DFT results

When Y2TiO5 (C2/c) is calculated with r2SCAN+rVV10, the net moment is 0.00 μB per atom.

We ran r2SCAN meta-GGA on YZn (Cmcm) and found that its energy of formation is -0.35 eV per atom. Experimentally, YZn (Pm-3m) has a formation enthalpy of -89.7 kJ/mol, or -0.465 eV per atom (give or take 0.023, extrapolated from higher temperatures, at 298 K, from the vapour pressure of zinc).